1. ScLaRu2Sn2 (space group P4mm): MACE-MPA-0 (machine-learned potential) wavenumber of the lowest-lying optical phonon at the Brillouin zone centre (negative if imaginary) 75.19 cm^-1
2. MnGe (space group P6/mmm), on the lattice of MnSn: DFT (LDA) magnetization M 1.04 μB per atom [lab value: unstrained MnGe (cubic B20 (FeSi type), P213): saturation moment per atom 1 μB (ceramic, high-field magnetisation)]
3. Ca3Y2LuRh6 (space group Cmmm): DFT-r2SCAN E_form -0.66 eV/atom
4. RbSrIrH6 (space group F-43m): AM05+SOC average volume per atom 13.7 Å3/atom